Simulation summary

* tetragonal CsZn4As3 in P4/mmm, no. 123: LDA atomic volume 21.7 Å3/atom [experimental value: volume 23.08 Å³/atom (200 K, diffraction)]
* monoclinic Pd3TiTeSe7 in Cm, no. 8: r²SCAN+D3(BJ) atomic volume 21.6 Å3/atom
* AuSn4 in I41/a: TM atomic volume 24.8 Å3/atom [experimental value: AuSn4 (Aea2): volume 24.84 Å³/atom (diffraction)]
* Zr3Nb3Ir2 in Pmm2: PBEsol+DMFT largest screened d-shell local moment in the paramagnetic phase 0.106 μB, largest equal-time local magnetic moment of any d shell 1.742 μB, mass enhancement m*/m 1.049
* MAX-phase Cr2GaN: OFR2 DOS within ~0.2 eV of E_F 0.611 states/eV per atom, electron spin polarization in an energy window around E_F 28.85 %, largest local spin magnetic moment μ_spin 2.267 μB [experimental value: ordered moment 1.56 μB (for Cr, 6 K, neutron powder diffraction)]
* KAgPtF6 in P312, +1% biaxial strain in the (0001) plane: GGA-PBEsol atomic volume 17.7 Å3/atom
* rhombohedral InSe, -2% uniaxial strain along [1-100]: rev-vdW-DF2 E(ε) − E(0) 1.973 meV per atom, longitudinal stress in uniaxial tension (+) or compression (−) -1.048 GPa
* CrAlF6 in Fm-3m, on the lattice of MoAlF6: GGA-PBEsol largest local spin magnetic moment μ_spin 2.711 μB
* tetragonal Ba2TiPbO6 in P4/mmm, no. 123: r²SCAN volumetric mass density 7.291 g/cc, average distance from each atom to its closest neighbor 2.184 angstrom, length of lattice vector a 4.153 angstrom, lattice constant c 8.260 angstrom, mean Pb-site bond distance (CN = 6) 2.122 angstrom
* hexagonal HfTe2 in P6_3mc, no. 186, -1.6% biaxial strain in the (0001) plane: r²SCAN+rVV10 calculated VBM–CBM gap 0.00 eV
* rhombohedral Ta2Co3NiSi6 in R3m, no. 160: PET-OMAD-S (machine-learned potential) atomic volume 13.7 Å3/atom
* C7H7ClO4 in P-1, at 2 GPa: HSE06+D3(BJ) (remark: doubtful: the cell isn't fully relaxed) calculated E_g (direct) 3.768 eV, direction-averaged hole mass m_h (harmonic mean) 3.254 m_e
* triclinic La4Y3AlO12 in P-1, no. 2, +1.2% biaxial strain in the (100) plane: PET-OMAD-S (machine-learned potential) E(ε) − E(0) 2.388 meV per atom, mean in-plane normal stress in the tension-positive convention 2.075 GPa
* cubic Ti6InSn in Pm-3, no. 200: SevenNet-l3i5 (machine-learned potential) (remark: without LO-TO splitting) maximum zone-center phonon frequency (no LO-TO splitting) 219 cm^-1
* tetragonal FeIr4Mg3 in P4/mmm, no. 123: MACE-MPA-0 (machine-learned potential) atomic volume 14.6 Å3/atom
* hexagonal BaAuSn in P6_3/mmc, no. 194: PBEsol+D3(BJ) DOS within ~0.2 eV of E_F 1.078 states/eV per atom